Simulation summary

Gd3ScS in Pm-3m
functional: HSE
mean atomic volume: 30.6 A^3/atom

LaMo2Si2C in P4/mmm
functional: HSE
mean atomic volume: 16.1 A^3/atom

Ca3Bi2 in R-3
functional: GGA-PBEsol
mean atomic volume: 33.4 A^3/atom

Sr2Zn2GeSn in P-6m2
functional: SCAN+rVV10
mean atomic volume: 25.9 A^3/atom

MgMoN2 in P63/mmc, +1.6% (11-20) biaxial strain
functional: PET-OMat-S (machine-learned potential)
mean atomic volume: 10.1 A^3/atom
experimental value: unstrained MgMoN2 (P63/mmc): volume = 9.68 Å³/atom (298 K, diffraction)

MgIrGa in I4mm
functional: PET-OMat-S (machine-learned potential)
mean atomic volume: 15.6 A^3/atom

PdPtSn2S8 in P-1
functional: r2SCAN+D3(BJ)
mean atomic volume: 20.7 A^3/atom

ScBiOS2 in Ima2
functional: vdW-DF3-opt1
mean atomic volume: 18.7 A^3/atom